Within SOGGA, TaSi2 in C2/m (lattice parameters set to TaAs2 values) is found to have a mean density of states in a window of roughly ±0.2 eV centred on EF of 0.598 states/eV per atom.
Within DFT-r2SCAN, V2FeNi3 in P4/mmm is found to have a mean density of states in a window of roughly ±0.2 eV centred on EF of 0.719 states/eV per atom, a spin polarisation near the Fermi level of -1.81 % and a maximum atom-resolved spin moment of 2.954 Bohr magnetons.
BaSrGe4 in P2/m (lattice parameters set to BaSrSi4 values) was studied in DFT (LDA), where its mean density of states in a window of roughly ±0.2 eV centred on EF equals 0.093 states/eV per atom.
Ti3Co2Au3 in P-62m (under an applied pressure of 8 GPa) was studied in AM05, where its mean density of states in a window of roughly ±0.2 eV centred on EF equals 0.756 states/eV per atom.
As measured, unstrained TiCo2Sn (Fm-3m) has an ordered moment of 1.03 μB (for Co, Moment per Co). Heusler TiCo2Sn in Fm-3m (-1.5% biaxial strain in the (110) plane) was studied in DFT-PBEsol, where its mean density of states in a window of roughly ±0.2 eV centred on EF equals 0.488 states/eV per atom, its mean Fermi speed equals 2.453 10⁵ m/s, its spin polarisation near the Fermi level equals 12.32 %, its maximum atom-resolved spin moment equals 0.990 Bohr magnetons, its energy relative to the unstrained structure equals 7.124 meV per atom and its average in-plane stress (σxx + σyy)/2 (tensile > 0) equals -5.424 GPa.
Within DFT-HSE06, CoRhCl6 in R-3 (under an applied pressure of 6 GPa) is found to have a mean density of states in a window of roughly ±0.2 eV centred on EF of 0.172 states/eV per atom, a spin polarisation near the Fermi level of -95.29 % and a maximum atom-resolved spin moment of 2.619 Bohr magnetons.
Within DFT-PBEsol, WPdNi2Ge2 in P4mm (+1.12% shear, axes [110] and [001]) is found to have a mean density of states in a window of roughly ±0.2 eV centred on EF of 0.770 states/eV per atom, an energy relative to the unstrained structure of 0.270 meV per atom and a shear stress τ of 0.578 GPa.
PdAgGa2 in P4/mmm (on the lattice of PdCuGa2) was studied in DFT-HSE06, where its mean density of states in a window of roughly ±0.2 eV centred on EF equals 0.172 states/eV per atom and its mean Fermi speed equals 13.97 10⁵ m/s.
Within DFT (LDA), A15 Nb3Sn is found to have a mean density of states in a window of roughly ±0.2 eV centred on EF of 1.504 states/eV per atom.
Within v2-sregTM, VMnIrRh in Pmmm (under biaxial strain of +1.5% in the (001) plane) (remark: doubtful) is found to have a mean density of states in a window of roughly ±0.2 eV centred on EF of 0.839 states/eV per atom, a mean Fermi speed of 4.019 10⁵ m/s, a spin polarisation near the Fermi level of -36.76 % and a maximum atom-resolved spin moment of 2.471 Bohr magnetons.
TiMoS4 in P-6m2 (+2% biaxial (0001) strain at constant perpendicular cell length) was studied in r²SCAN+D3(BJ), where its mean density of states in a window of roughly ±0.2 eV centred on EF equals 0.339 states/eV per atom, its energy relative to the unstrained structure equals 10.80 meV per atom and its average in-plane stress (σxx + σyy)/2 (tensile > 0) equals 4.771 GPa.
ZnNi3 in I4/mmm (on the lattice of NbNi3) was studied in optB88-vdW, where its mean density of states in a window of roughly ±0.2 eV centred on EF equals 1.291 states/eV per atom, its mean Fermi speed equals 1.978 10⁵ m/s, its spin polarisation near the Fermi level equals -51.94 % and its maximum atom-resolved spin moment equals 0.403 Bohr magnetons.
Within GFN1-xTB (tight binding), C2GeSi in R3m is found to have a mean density of states in a window of roughly ±0.2 eV centred on EF of 0.296 states/eV per atom.
Zr2CoNi3Ge3 in Amm2 (+2% biaxial strain in the (001) plane, other dimensions held) was studied in DFT-r2SCAN, where its mean density of states in a window of roughly ±0.2 eV centred on EF equals 0.671 states/eV per atom, its energy relative to the unstrained structure equals 14.23 meV per atom and its average in-plane stress (σxx + σyy)/2 (tensile > 0) equals 7.586 GPa.
Within DFT-r2SCAN, BaSrFe2O6 in P4/mmm is found to have a mean density of states in a window of roughly ±0.2 eV centred on EF of 0.154 states/eV per atom and a maximum atom-resolved spin moment of 3.375 Bohr magnetons.
WO2 in Fm-3m was studied in rev-vdW-DF2 (remark: doubtful), where its mean density of states in a window of roughly ±0.2 eV centred on EF equals 1.523 states/eV per atom and its relative energy vs. the R3m polymorph equals 462.3 meV per atom.
Within DFT-HSE06, URhSn5 in P4/mmm is found to have a mean density of states in a window of roughly ±0.2 eV centred on EF of 0.520 states/eV per atom, a spin polarisation near the Fermi level of 19.91 % and a maximum atom-resolved spin moment of 2.313 Bohr magnetons.
Mn3Co4Ge in P4/mmm was studied in WC, where its mean density of states in a window of roughly ±0.2 eV centred on EF equals 0.615 states/eV per atom, its spin polarisation near the Fermi level equals 85.72 % and its maximum atom-resolved spin moment equals 3.069 Bohr magnetons.
Within MS-PBEl, Hf3S2Te4 in P3m1 is found to have a mean density of states in a window of roughly ±0.2 eV centred on EF of 0.165 states/eV per atom.
Ca2Cu3AlPb4 in P-4m2 was studied in DFT-r2SCAN, where its mean density of states in a window of roughly ±0.2 eV centred on EF equals 0.317 states/eV per atom.
TiTaNbCo in F-43m (lattice parameters set to TiTaMoCo values) was studied in r²SCAN+SOC, where its mean density of states in a window of roughly ±0.2 eV centred on EF equals 0.876 states/eV per atom, its maximum atom-resolved spin moment equals 0.578 Bohr magnetons and its largest single-atom μ_orb (magnitude) equals 0.043 Bohr magnetons.
Within SG4, trigonal BaSi2 is found to have a mean density of states in a window of roughly ±0.2 eV centred on EF of 0.400 states/eV per atom and a mean Fermi speed of 5.864 10⁵ m/s.
RhPdP in P4/nmm (lattice parameters set to RhPdAs values) was studied in SCAN+rVV10, where its mean density of states in a window of roughly ±0.2 eV centred on EF equals 0.181 states/eV per atom.
Within DFT-r2SCAN, Sr2WAgO6 in C2/m (+1.2% uniaxial strain along [001]) is found to have a mean density of states in a window of roughly ±0.2 eV centred on EF of 0.298 states/eV per atom, an energy relative to the unstrained structure of 0.728 meV per atom and a σ_uniaxial (tensile > 0) of 1.447 GPa.